Calculated properties

Calculations on MnTaO₄ (space group P2/c) with a Pourbaix diagram (r²SCAN+U, with tabulated energies of ions and oxides) yield a max. dissolved or volatilized atom fraction (O and H not counted, pH 0, E = 1.23 to 1.8 V) of 50 %, a V(O-containing solid products)/V(parent) at maximum ΔG_pbx over 1.23 to 1.8 V, pH 0 of 0.6 and a highest energy above the Pourbaix hull at pH 0 for potentials from 1.23 to 1.8 V of 0.24 eV per atom.
With a Pourbaix diagram (r²SCAN+U, with tabulated energies of ions and oxides), we obtain for CoTaO4 (space group I41md) a max. dissolved or volatilized atom fraction (O and H not counted, pH 0, E = 1.23 to 1.8 V) of 50 %, a V(O-containing solid products)/V(parent) at maximum ΔG_pbx over 1.23 to 1.8 V, pH 0 of 0.6 and a highest energy above the Pourbaix hull at pH 0 for potentials from 1.23 to 1.8 V of 0.17 eV per atom.